Simulation summary

compound  space group  system  method  remark  result  experiment
Ba2 Fe3 O8 Y1  P4/mmm  -0.75% biaxial strain parallel to (100)  GGA-PBEsol  doubtful  energy relative to the unstrained cell 1.178 meV/atom; mean in-plane stress, positive in tension -1.911 GPa  -
C2 Si1 Ti1  P63mc  -  B3LYP  -  computed smallest direct gap 2.491 eV  -
Ca6 In2 O1  Fm-3m  -  r²SCAN  -  density of states within about 0.2 eV of the Fermi level 1.006 states/eV per atom; elastic constant C11 28.23 GPa; elastic constant C12 41.84 GPa; elastic constant C44 35.20 GPa  -
Co5 Pd1 Pt2  R3m  -  r²SCAN  -  volume 12.8 Å³/atom  -
Bi1 In4 Sb3 Sn4  Cm  -  r²SCAN  -  density of states within about 0.4 eV of the Fermi level 0.384 states/eV per atom; energy relative to the P3m1 order 0.065 meV/atom  -
CaInBr3  R3m  on the lattice of CaInCl3  DD-RSH-CAM  -  computed band gap 5.20 eV  -
C4H10S  P1  -  optB88-vdW  -  electron effective mass 1.04 m_e  -
Ag1 Cu5 Ni1  R3m  -1% biaxial strain parallel to (0001)  r2SCAN+rVV10  -  computed band gap 0.00 eV  -
Pd3 Ta1  Pmmn  -  HISS  -  density of states within about 0.2 eV of the Fermi level 0.348 states/eV per atom  -
Br1 Fe1 La1 Nb2 O7  P4/mmm  -  PBEsol+SOC  -  magnetic moment 0.35 μB/atom  -
Ag1 Cl3 Co1  Cmc21  -  PET-OMat-S+D3(BJ) (machine-learned potential)  -  formation energy -0.71 eV/atom  -
Cu1 Ga1 Hf1  Pnma  -  r²SCAN  -  density 10.88 g/cm³; mean distance to the nearest neighbour 2.541 Å; lattice constant a 6.397 Å; lattice constant b 4.120 Å; lattice constant c 7.218 Å; mean distance from the Ga site to its 9 nearest neighbours 2.692 Å  -
Mn4 P3  C2/m  P = 12 GPa  r²SCAN  -  volume 11.6 Å³/atom  -
B8 beryllium selenide  -  P = 4 GPa  HISS  -  computed smallest direct gap 3.799 eV; hole mass (harmonic mean over directions) 0.370 m_e  BeSe (zincblende, F-43m) at ambient pressure: smallest direct gap 5.5 eV (direct gap at zone centre)
Ba2LaTaO6  R-3  -1% biaxial strain in the (11-20) plane  r²SCAN  doubtful: the cells may differ in a second way, such as a distortion that only some of them made, so their differences needn't come from the stated change  hole mass (harmonic mean over directions) 1.571 m_e; energy relative to the unstrained cell 1.636 meV/atom; mean in-plane stress, positive in tension -1.775 GPa  -
C5H5ClIN  P21/m  -1.5% uniaxial strain along [001]  HSE06+D3  -  volume 14.4 Å³/atom  unstrained C5H5ClIN (P21/m): volume 14.63 Å³/atom (295 K, diffraction)